| Crystal | Symmetry | Case | measured | Theory | Result |
|---|---|---|---|---|---|
| CMgTi3 | Pm-3m | - | - | PET-OMAD-S (machine-learned potential) | bulk modulus 138 GPa |
| MgSSe7Zn7 | P3m1 | - | - | DFT (LDA) | hole mass (harmonic mean over directions) 0.296 m_e |
| CuNb5 | P4/mmm | - | - | MACE-MPA-0 (machine-learned potential) | bulk modulus 172 GPa |
| O3PbW | Pm-3m | - | - | AM05 | density of states within about 0.4 eV of the Fermi level 0.404 states/eV per atom |
| Nb4VCrMn6 | I4/mmm | - | - | DFT-r2SCAN | energy of formation 0.1 eV/atom |
| Mg3S8Si2Zn | R-3m | - | - | DFT-r2SCAN | static permittivity 16 |
| LaNi2P2 | I4/mmm | -1% biaxial strain in the (001) plane | - | DFT-r2SCAN | strain normal to the (001) plane 5.809 % |
| AlNTi2 MAX phase | - | +1% biaxial strain in the (0001) plane, other dimensions held | unstrained AlNTi2 (MAX phase, P63/mmc): band gap 0 eV (a metal, no gap) | optB86b-vdW | theoretical band gap 0.0 eV |
| O4SiSn | Pnc2 | - | - | DFT-PBEsol | energy of formation -2.1 eV/atom |
| cesium iodate (CsIO3) | Pmn21 | - | CsIO3 (R3m): volume 20.37 Å³/atom (296 K, diffraction) | DFT-PBEsol | volume 20 Å³/atom |
| AgBa4Li3P4 | Imm2 | - | - | DFT-HSE06 | volume 26 Å³/atom |
| IKO6Sr2 | R-3 | -0.75% biaxial strain in the (11-20) plane | - | SevenNet-l3i5 (machine-learned potential) | energy relative to the unstrained cell 0.498 meV/atom; mean in-plane stress, positive in tension -0.657 GPa |